Calculated properties

Task: estimate the MS2 result for ScNbO4 (scandium orthoniobate) (P-4m2, No. 115).
Answer: calculated band gap 2.21 eV
When ScNbO4 (monoclinic wolframite-type, P2/c) is measured, the band gap is 4.8 eV (powder, UV-vis diffuse reflectance).

Task: estimate the revTPSS result for MgPbGe2N4 (Cm, No. 8) (2 GPa).
Answer: calculated band gap 1.18 eV

Task: estimate the DFT-LDA result for Hf2TiS3Se3 (Cm, No. 8) ((001)-plane biaxial strain: +1.5%, cell clamped out of plane) (remark: doubtful: the gap is so narrow that the bands may be crossed or inverted).
Answer: calculated band gap 0.14 eV

Task: estimate the DFT-LDA result for GeSi4C5 (I-4m2, No. 119).
Answer: calculated band gap 1.41 eV

Task: estimate the rVV10 result for the Ca-Ga-Al compound CaGa2Al2 (C2/m, No. 12) (fixed SrGa2Al2 cell).
Answer: calculated band gap 0.00 eV

Q: What does HSE06@PBE give for MgGeN2 (magnesium germanium nitride) (R-3m, No. 166) (+2% (0001) biaxial strain)?
A: The calculated band gap is 3.33 eV.
As measured, MgGeN2 (Pna21) has a band gap of 4.28 eV (film, optical transmittance).

Task: estimate the DFT (r2SCAN) result for α-cristobalite silicon(IV) oxide (P41212, No. 92).
Answer: calculated band gap 6.13 eV
Experimentally, SiO2 (amorphous, fused silica) has a band gap of 8.9 eV.

Task: estimate the HSE06@PBE result for CdBiS2Cl (Pnma, No. 62) (-3% (100) biaxial strain).
Answer: calculated band gap 3.04 eV